Simulation summary

[MACE-MPA-0 (machine-learned potential)] cubic Sc3Tl (space group Pm-3m): volume = 23.7 Å³ per atom
[DFT (r2SCAN)] Ag2GeS3 (space group Cc), +1.5% biaxial strain in the (001) plane: volume = 22.5 Å³ per atom; vs experimental value: unstrained Ag2GeS3 (Cmc21): volume = 22.06 Å³/atom (diffraction)
[SCAN] antifluorite Mg2Ge (space group Fm-3m), +2% uniaxial strain along [001]: volume = 21.7 Å³ per atom
[DFT (r2SCAN)] trigonal LaZrNbO6 (space group P-31c) (remark: doubtful): electron effective mass = 2.93 electron masses